- Ba$_{3}$Cr$_{4}$Mn$_{2}$As$_{6}$ in I4/mmm: GGA-PBE net moment 0.00 μB/atom
- BaGe2Se2S3 in C2: r2SCANh energy of formation -0.95 eV/atom
- PdS$_{2}$Cl$_{6}$ in C2/m: r2SCAN+rVV10 density 2.74 g/cm³, energy above competing phases 69 meV/atom, cohesive energy 2.43 eV/atom
- LuGaN$_{2}$ in P3m1: HSEsol energy of formation -1.11 eV/atom
- lithium orthoniobate in P$\bar{3}$m1: r²SCAN density 3.13 g/cm³, cohesive energy 5.41 eV/atom
- Rb$_{3}$Mn$_{2}$Cl$_{7}$ in I4/mmm: r2SCAN+U fit to orders, Monte Carlo Néel temperature by the fit to orders 58 K; vs lab value: Néel temperature = 64.5 K (Sr3Ti2O7 type, three-dimensional ordering, approximate)
- KLi$_{2}$CuCl$_{4}$ in I$\bar{4}$2m: r2SCAN+rVV10 energy of formation -1.73 eV/atom
- BaLaZnOsO$_{6}$ in R3: r²SCAN volume 12.9 Å³/atom
- BiMnSe$_{2}$Cl in C2/m: r2SCAN+rVV10 volume 24.8 Å³/atom
- EuBO3 in P212121: the learned potential PET-OMATPES, at its own relaxed structure and not DFT's volume, as a learned potential alone relaxes it 10.69 Å³ per atom, formation energy, as a learned potential alone relaxes it -2.969 eV per atom, energy above rivals, as a learned potential alone relaxes it 67 meV per atom
- La$_{2}$SeS$_{2}$ in Pnma: HSE net moment 0.00 μB/atom
- SrCaI3 in Cmc21: HSE calculated band gap 1.12 eV
- vanadium ferrite in Imma: r²SCAN density 5.12 g/cm³, energy above competing phases 0 meV/atom, cohesive energy 5.60 eV/atom, states at Fermi level 0.22 per eV per atom
- orthorhombic perovskite KHgF$_{3}$: HSE calculated least direct gap 2.85 eV
- MnCrI$_{5}$ in P$\bar{1}$: r2SCAN+U+rVV10 volume 33.6 Å³/atom
- Ra$_{2}$NiTeO$_{6}$ in Fm$\bar{3}$m: r²SCAN energy of formation -1.99 eV/atom
- Fe2Co3NiGe2 in Pn-3m: r²SCAN energy of formation -0.17 eV/atom
- RbYMnTe3 in Cmcm: r2SCAN+rVV10 largest atomic moment 4.26 μB, magnetisation 0.00 T, lead of parallel spins over the best other order -61 meV per magnetic atom
- BiTaS$_{2}$ in P$\bar{3}$m1: r2SCAN+rVV10 density 8.58 g/cm³, energy above competing phases 80 meV/atom, cohesive energy 5.13 eV/atom, states at Fermi level 0.52 per eV per atom
- RbPaS$_{3}$ in Pm$\bar{3}$m: an optimally tuned hybrid (PBE-based, with a spin-orbit correction) calculated excess of the least direct gap over the band gap, by the optimally tuned hybrid 0.00 eV
- Na$_{2}$FeO$_{3}$ in C2/c: r²SCAN volume 12.7 Å³/atom
- LiMnF$_{4}$ in P2$_{1}$/c, gap: HSE06, wavelength: 589, thickness: 500: r2SCAN+U with independent particles and HSE06's gap, where absorption reaches 1 per μm (remark: by direct transitions alone, 0.10 eV above the indirect gap) photon energy at which absorption reaches 1 per μm 3.84 eV
- Sr3In2P4 in Pnnm: r²SCAN density 4.20 g/cm³, energy above competing phases -14 meV/atom, cohesive energy 3.66 eV/atom; vs lab value: density = 4.28 g/cm³ (orthorhombic, X-ray density)
- LiYS$_{2}$ in P4/mmm: HSE calculated least direct gap 1.35 eV, density 3.30 g/cm³, energy above competing phases 80 meV/atom
- K$_{2}$Mn$_{3}$V$_{2}$O$_{8}$(CO$_{3}$) in P6$_{3}$/m: r2SCAN+U (remark: the magnetic order is undecided) largest atomic moment 4.17 μB, magnetisation 0.00 T, lead of parallel spins over the best other order -39 meV per magnetic atom
- CsFeCrTe$_{2}$ in I$\bar{4}$m2: r2SCAN+rVV10 calculated band gap 0.00 eV
- boron trifluoride in P4$_{1}$2$_{1}$2, scheme: MBD, parts: molecules: PBE+MBD volume in PBE+MBD 14.86 Å³ per atom, lattice energy in PBE+MBD 24.6 kJ/mol; vs lab value: BF3 (P-1): volume = 14.54 Å³/atom (diffraction)
- WOCl2 in C2/c: r2SCAN+U largest atomic moment 1.23 μB, magnetisation 0.00 T, lead of parallel spins over the best other order -1.7 meV per magnetic atom
- MgSnF4 in P63mc: GGA-PBE volume 22.0 Å³/atom
- gamma-silver tungstate: GGA-PBE energy of formation -1.24 eV/atom; vs lab value: Ag2WO4 (phase not stated): formation enthalpy = -221.2 kcal/mol (298 K)
- K2CaSi4 in P21/m, no spin: r²SCAN energy of formation -0.24 eV/atom
- Sr2EuTaO6 in R-3: r²SCAN density 6.92 g/cm³, energy above competing phases 11 meV/atom, cohesive energy 6.33 eV/atom